First-principles data

* W2MoAl [Ama2], Fe substituting for Mo, 1 in 8: HSE06 substitution energy 2.56 eV
* D024 TiPt3 [P63/mmc], Fe substituting for Ti (site 2 of 2), 1 in 8: SevenNet-0 (machine-learned potential) substitution energy 3.00 eV
* MgSnO$_2$ [No. 42]: r2SCAN+D3(BJ) lattice constant a 5.386 Å, lattice constant b 16.10 Å, lattice constant c 9.223 Å
* BaCeI4 [C2/c]: PBEsol lattice constant a 10.20 Å, lattice constant b 14.87 Å; vs measured: b = 14.98 Å (single crystal, single-crystal X-ray diffraction, on the paper's own axes)
* BeIn$_2$SiN$_4$ [No. 121]: r²SCAN calculated band gap 1.75 eV
* A15 V$_3$Sn [No. 223]: HISS density of states within about 0.4 eV of the Fermi level 0.715 states/eV per atom
* Cs$_3$CoH$_6$(110) [No. 225], film 9.3 angstroms in thickness: PBEsol ionization energy 2.46 eV
* PdZn5 [P-62m], (10-10) surface, 16.3 Å film: r²SCAN work function 4.04 eV
* Pt$_8$SeS$_7$ [No. 1]: HSE06 density 11.16 g/cm³, mean distance to the nearest neighbour 2.322 Å, lattice constant a 6.446 Å, lattice constant b 6.483 Å, lattice constant c 6.636 Å, mean distance from S to its 4 nearest neighbours 2.336 Å
* CaAu$_7$ [No. 225], neutral V$_{\mathrm{Ca}}$ defect, 32-atom host supercell: r²SCAN mean outward shift of the defect site's first shell of neighbours -0.082 Å, largest shift of a host atom 0.082 Å
* MoOCl$_4$ [No. 79], F$_{\mathrm{O}}$ defect, 1-in-4 replacement: r2SCAN+D3(BJ) net spin moment of the cell 1 μB, largest spin moment on one atom 0.351 μB
* Nb$_8$Ni(100) [No. 139], film 4.8 angstroms in thickness: r²SCAN (remark: doubtful) density of states within about 0.2 eV of the Fermi level 1.228 states/eV per atom
* SrGeN$_2$ [No. 14]: LDA (remark: doubtful: it includes the strain energy of another functional's geometry) formation energy -0.82 eV/atom
* SrPd$_2$Sb(010) [No. 62], film 10.6 angstroms in thickness: HSE06 work function 3.64 eV
* InAl$_2$B$_2$As$_5$ [No. 8]: HISS mean electron effective mass 0.32 m_e
* Pt$_8$Pd(110) [No. 139], film 17.6 angstroms in thickness: r²SCAN density of states within about 0.2 eV of the Fermi level 1.736 states/eV per atom
* In2SnMoO8 [Cmmm], neutral In vacancy, 24-atom cell, from the pure elements: r²SCAN formation energy 9.31 eV
* TaH$_2$(111) [No. 225], film 15.6 angstroms in thickness: r²SCAN distance between the film's outermost nuclei 14.53 Å, shortest distance between two atoms 1.870 Å
* K4Ta3BiO12 [Im-3m]: MACE-MPA-0 (machine-learned potential) bulk modulus 149 GPa
* Sr$_3$CaAl$_8$ [No. 156], Na$_{\mathrm{Sr}}$ defect (next to 12 Al and 4 Sr), 1-in-9 replacement: r²SCAN lattice constant a 5.802 Å, lattice constant c 9.396 Å, mean distance from the doped site to its 16 nearest neighbours 3.423 Å, change in volume per atom -0.943 %
* Zr$_3$Zn$_3$N [No. 227], Ga$_{\mathrm{Zn}}$ defect (12-fold site), 1-in-12 replacement: r²SCAN substitution energy -0.48 eV
* Ag2V3S6Te [P-62m], N substituting for S (4-fold site), 5.56% N: HSE06 density of states within about 0.4 eV of the Fermi level 0.269 states/eV per atom
* SrScHfPt$_2$(100) [No. 119], film 4.5 angstroms in thickness: HSE06 (remark: doubtful: it includes the strain energy of another functional's geometry) surface energy 1.19 J/m2
* TaW(100) [No. 2], film 10.5 angstroms in thickness: mBEEF (remark: doubtful: it includes the strain energy of another functional's geometry) surface energy 3.25 J/m2
* MgZn5O6 [C2/m]: PBEsol (remark: without LO-TO splitting) highest zone-center phonon frequency 513 cm-1
* InAuAs$_2$ [No. 12]: MACE-MPA-0 (machine-learned potential) shear modulus (Hill average) 18.15 GPa, Young's modulus (Hill average) 48.11 GPa, Poisson's ratio (Hill average) 0.326, longitudinal speed of sound in a polycrystal 2.923 km/s, transverse speed of sound in a polycrystal 1.487 km/s, elastic Debye temperature 173.6 K
* HfTaN$_2$(10$\bar{1}$0) [No. 164], film 5.2 angstroms in thickness: PBEsol work function 4.25 eV
* VMo [No. 59], Ta$_{\mathrm{V}}$ defect (next to 8 Mo and 6 V), doped with 25% tantalum: r2SCAN-L density of states within about 0.4 eV of the Fermi level 0.849 states/eV per atom
* ScRuPtSn [I-4m2], Sb substituting for Sn, 1 in 8: MACE-MPA-0 (machine-learned potential) substitution energy 0.46 eV
* KBaSb [No. 194]: r²SCAN volume 39.1 Å³/atom
* Y$_2$CN$_2$O$_2$ [No. 194], Si$_{\mathrm{C}}$ defect, 1-in-6 replacement: PBE0 calculated widest gap near the Fermi level 4.028 eV, calculated gap between filled and empty levels 4.028 eV
* CrAlSe$_3$ [No. 11], two-dimensional (2D) nanosheet, 1 monolayer: HISS ionization energy 6.49 eV